* La3Ru2Cu4 [C2/m]: DFT-PBEsol cell volume per atom 20.0 A^3/atom
* delta-TiCu [P4/mmm]: PET-OMat-S (machine-learned potential) (remark: doubtful: it relaxed to a cell whose proportions differ from the given one's by over 8%) cell volume per atom 14.4 A^3/atom; vs experiment: volume 14.08 Å³/atom (diffraction)